crystal  symmetry  theory  remark  result  experimental value
Li2Fe3VO8  Amm2  HSE06  -  largest atomic magnetic moment 3.83 Bohr magnetons; saturation magnetic polarisation J_s 0.00 T; energetic preference for ferromagnetism over the lowest-lying alternative ordering -236.7 meV per magnetic atom  -
monoclinic BiFePbS7Zn3  Pm  a learned potential, on a structure that the potential relaxed and DFT didn't  -  MLIP-relaxed volume (no DFT relaxation) 21.71 A^3/atom; E_f (MLIP energy and geometry, not DFT-relaxed) -0.631 eV atom⁻¹; energy relative to competing phases from a machine-learning potential, on a geometry optimized with the potential but not with DFT 100 meV per atom  -
cubic Br6PRb2Tl  Fm-3m  HSE06  -  calculated energy band gap 1.1 eV  -
triclinic Cs4CuO4  P-1  r²SCAN  -  D_calc 4.94 g/cm3; E_hull (compound itself excluded from the hull) 63 meV per atom; energy of cohesion 3.09 eV atom⁻¹  -
rhombohedral ClEu4N3  R-3m  r²SCAN  -  D_calc 7.68 g/cm3; energy of cohesion 4.54 eV atom⁻¹; density of states at the Fermi energy 1.55 per eV per atom  -
tetragonal Cl5Cs2Fe  P4/mmm  r²SCAN+U+rVV10  -  largest atomic magnetic moment 4.03 Bohr magnetons; saturation magnetic polarisation J_s 0.00 T; energetic preference for ferromagnetism over the lowest-lying alternative ordering -96 meV per magnetic atom  -
BeMnF4  Cmcm  r²SCAN+U  -  D_calc 3.26 g/cm3; E_hull (compound itself excluded from the hull) 22 meV per atom  -
cubic Br6Cs2Re  Fm-3m  r²SCAN+rVV10  -  largest atomic magnetic moment 1.98 Bohr magnetons; saturation magnetic polarisation J_s 0.00 T; energetic preference for ferromagnetism over the lowest-lying alternative ordering -11 meV per magnetic atom  -
rhombohedral OZr3  R-3c  PBE  -  D_calc 6.66 g/cm3; E_hull (compound itself excluded from the hull) -23 meV per atom; energy of cohesion 6.82 eV atom⁻¹; density of states at the Fermi energy 0.39 per eV per atom  -
tetragonal MnN2U2  I4/mmm  r²SCAN  -  magnetization M 0.4 Bohr magnetons per atom  -
NaZnSi3  I4mm  r²SCAN  -  ΔH_f 0.1 eV atom⁻¹  -
monoclinic BBeFO2  P21  r²SCAN  -  ΔH_f -2.9 eV atom⁻¹  -
triclinic Co2B2O5 (cobalt pyroborate)  P-1  r²SCAN+U  -  volume 10 A^3/atom  volume 9.05 Å³/atom (diffraction)
cubic MnRuSb  F-43m  r²SCAN  -  volume 19 A^3/atom  -
monoclinic Cu3Li3Mn7P7  Cm  r²SCAN  -  largest atomic magnetic moment 3.82 Bohr magnetons; saturation magnetic polarisation J_s 0.00 T; spin polarization ratio at the Fermi energy (absolute value) 0.0 %; energetic preference for ferromagnetism over the lowest-lying alternative ordering -402 meV per magnetic atom  -
Cu4Mg5S7  P-3m1  r²SCAN  -  volume 16 A^3/atom  -
orthorhombic YbOCl (ytterbium oxychloride)  Pmmn  r²SCAN+rVV10  -  calculated energy band gap 0.4 eV  -
Li3SCl  Pmc21  HSE06  -  calculated E_g (direct) 4.81 eV  -
LaHfN2F  I4/mcm  HSE06  -  calculated E_g (direct) 2.34 eV; D_calc 8.39 g/cm3; E_hull (compound itself excluded from the hull) 393 meV per atom  -
tetragonal Mn3NaO4  I-4  r²SCAN+U  -  ΔH_f -1.9 eV atom⁻¹  -
monoclinic F6Mg2Sn  C2  HSE06  -  volume 15 A^3/atom  -
NiAs-type IrSn  -  the RPA on formation and cohesion (on PBEsol's orbitals)  from white Sn  formation energy E_f at the RPA level -0.30 eV atom⁻¹  -
monoclinic Cl5ScSr  P21/c  r²SCAN  -  calculated energy band gap 4.2 eV  -
tetragonal In3Lu2  P4/m  r²SCAN  -  volume 24 A^3/atom  -